First-principles data

When chalcopyrite zinc germanium arsenide is calculated with r2SCAN+D4, the elastic stiffness coefficient c33 is 112 GPa, the elastic stiffness coefficient c44 is 58.1 GPa and the elastic stiffness coefficient c66 is 56.9 GPa. Measurements on Mg2Pb (Fm-3m) find a C44 of 30.9 GPa. We ran OFR2 on Mg2Pb (Fm-3m) and found that its elastic stiffness coefficient c33 is 75.8 GPa, its elastic stiffness coefficient c44 is 35.8 GPa and its elastic stiffness coefficient c66 is 35.8 GPa. We ran OFR2 on orthorhombic Ag₅SbS₄ (Cmc2₁) and found that its E_f is -0.1 eV/atom. Experiment gives V3Si (Pm-3n) a formation enthalpy of -150.62 kJ/mol (298 K). When cubic trivanadium silicide is calculated with revTPSS, the E_f is -0.5 eV/atom. In experiments on HgSb4S8 (C2/c), the static permittivity is 27 (livingstonite, in the basal plane, 295 K, at microwave frequency). When monoclinic HgSb₄S₈ (C2/c) is calculated with r2SCAN+D3, the static dielectric constant is 98. We ran MS2 on cubic ScCo₂ (Fd3̄m) and found that its site-resolved spin magnetic moment of Sc is 0.13 μ_B and its site-resolved spin magnetic moment of Co is 0.81 μ_B. In experiments on CoB (Pnma), a = 5.25, b = 3.042, c = 3.956 Å (powder X-ray diffraction, on the paper's own axes). We ran optB88-vdW on orthorhombic cobalt monoboride (CoB) (Pnma) and found that its a is 5.199 Å, its lattice parameter b is 3.062 Å and its unit-cell parameter c is 3.908 Å. When Nb (Im-3m) is measured, the bulk modulus is 163.78 GPa (298 K). We ran vdW-DF2 on Nb (Im-3m) and found that its bulk modulus is 155 GPa. When hexagonal lead hexaferrite (PbFe₁₂O₁₉) (P6₃/mmc) is calculated with r2SCAN+rVV10, the site-resolved spin magnetic moment of Fe is 3.82 μ_B and the site-resolved spin magnetic moment of O is 0.42 μ_B. When Heusler Pd₂TiIn is calculated with LAK, the atomic volume is 17 A^3/atom. As measured, BeAlSiO4(OH) (P21/c) has a volume of 8.67 Å³/atom (diffraction). When euclase (BeAlSiO₄(OH)) is calculated with optB86b-vdW, the atomic volume is 9 A^3/atom. When TiMn2 (P63/mmc) is measured, the volume is 13.38 Å³/atom (diffraction). When TiMn₂ Laves phase is calculated with LAK, the atomic volume is 16 A^3/atom. Experiment gives Be2SiO4 (R-3) a volume of 8.82 Å³/atom (diffraction). We ran r2SCAN+D3 on phenakite (beryllium silicate) and found that its atomic volume is 9 A^3/atom. We ran PBEsol on orthorhombic silver pyrovanadate (Ag₄V₂O₇) (Pbca) (remark: it relaxed far from the starting structure) and found that its E_f is -1.3 eV/atom. We ran BLYP on Ti₂GeC MAX phase (P6₃/mmc) and found that its elastic stiffness coefficient c33 is 258 GPa, its elastic stiffness coefficient c44 is 93.0 GPa and its elastic stiffness coefficient c66 is 91.1 GPa. When CoCO3 (R-3c) is calculated with rVV10 (remark: in its own antiferromagnetic order), the total magnetic moment per atom is 0.0 μB per atom. As measured, GaP (F-43m) has a volume of 20.24 Å³/atom (diffraction). When zinc-blende gallium phosphide (F4̄3m) is calculated with PET-MAD (a learned potential that was trained on r2SCAN), at its own relaxed structure and not DFT's, the atomic volume is 20 A^3/atom. Experimentally, NdN (Fm-3m) has a formation enthalpy of -327 kJ/mol (rock salt). When rock-salt neodymium nitride is calculated with r2SCAN0, the E_f is -1.7 eV/atom. Experiment gives SrCl2 (Fm-3m) a band gap of 7.5 eV (Cl K and L2). We ran HSE06+D3 on fluorite-type strontium chloride and found that its calculated energy gap is 6.8 eV. When Heusler Mn₂VGa (Fm3̄m) is calculated with PBEsol, the E_f is -0.2 eV/atom. We ran PBE0 on cyanospinel potassium tetracyanozincate and found that its isotropic shear modulus is 4.76 GPa, its orientation-averaged Young's modulus is 13.1 GPa, its isotropic transverse contraction ratio is 0.372, its elastic stiffness coefficient c11 is 25.2 GPa, its elastic stiffness coefficient c12 is 13.0 GPa and its elastic stiffness coefficient c13 is 13.0 GPa. Experiment gives ZrC (Fm-3m) a shear modulus of 170 GPa (cubic, 293 K, polycrystal average from single-crystal data), a Young's modulus of 407 GPa (cubic, 293 K, polycrystal average from single-crystal data), a Poisson's ratio of 0.196 (cubic, polycrystal, 293 K), a C11 of 472 GPa (rock salt, single crystal) and a C12 of 98.7 GPa (cubic, single crystal, 298 K). When rock-salt zirconium carbide (Fm3̄m) is calculated with HSE06+D3, the isotropic shear modulus is 195 GPa, the orientation-averaged Young's modulus is 464 GPa, the isotropic transverse contraction ratio is 0.193, the elastic stiffness coefficient c11 is 546 GPa, the elastic stiffness coefficient c12 is 105 GPa and the elastic stiffness coefficient c13 is 105 GPa. As measured, Zr5Sn3 (P63/mcm) has a formation enthalpy of -0.7379 eV/atom (direct synthesis calorimetry). We ran vdW-DF3-opt2 on Zr5Sn3 (P63/mcm) and found that its E_f is -0.6 eV/atom. When L12 Pd3Sn (Pm-3m) is calculated with HSE06, corrected for spin-orbit coupling, the E_f is -0.6 eV/atom.